Formula, Space group, System, experiment, Method, Ionization potential [eV]
W3MoSe8, P-6m2, "(0001) surface, ending in Se over W, Se, Se, W, Se, Se and Mo, from the bulk band edges", -, r2SCAN+rVV10, 5.05
SnS, P212121, "(100) surface, ending in Sn over Sn and S, from the bulk band edges", "SnS (orthorhombic (GeS-type, Pnma)): ionisation energy 4.87 eV ((100) face, XPS secondary cut-off)", r2SCAN+rVV10, 5.26
(110)-oriented Mo4Gd4O11 surface, "Pbam, no. 55", "terminated by 2 Mo, with Mo2O2 beneath, from the bulk band edges", -, r2SCAN+U, 4.61
(11-22)-oriented InLaTeO6 surface, "P312, no. 149", "O-terminated, with O beneath, from the bulk band edges", -, r²SCAN, 7.40